| Compound | Space group | Case | Method | Remark | Result | experimental value |
|---|---|---|---|---|---|---|
| trigonal MnNiSeTe | P3m1 | - | DFT (PBE) | doubtful | formation energy -0.20 eV/atom | - |
| tetragonal OS2Sb2 | P4/nmm | nanosheet, thickness of 2 layers | PBE+D3(BJ) | - | ionization potential 4.44 eV | - |
| cubic indium gallium antimonide InGa3Sb4 | P-43m | neutral native In interstitial, calculated in a cell of 32 atoms | DFT (PBEsol) | - | calculated gap between filled and empty levels 0.000 eV | - |
| Ca3S2Se | P-6m2 | - | r²SCAN+rVV10 | - | electron effective mass 0.60 m_e | - |
| monoclinic zirconium titanium silicide ZrTi3Si8 | Cm | - | DFT (PBEsol) | - | density of states within about 0.4 eV of the Fermi level 0.281 states/eV per atom | - |
| monoclinic zirconium selenide ZrSe2 | P2_1/c | As on the Se site (4-fold site), substitution level 1/16 | r2SCAN meta-GGA | - | lattice constant a 6.434 Å; lattice constant b 6.677 Å; lattice constant c 6.758 Å; mean distance from the doped site to its 4 nearest neighbours 2.779 Å; change in volume per atom 0.048 % | - |
| alpha-GeTe | R3m | (11-20) face, 10.4 Å thin film | DFT (PBE) | - | ionization potential 4.67 eV | - |
| AgCuS | Pnma | - | PET-OMAD-S (machine-learned potential) | - | volume 16.8 Å³/atom | AgCuS (Pmc21): volume 17.63 Å³/atom (120 K, diffraction) |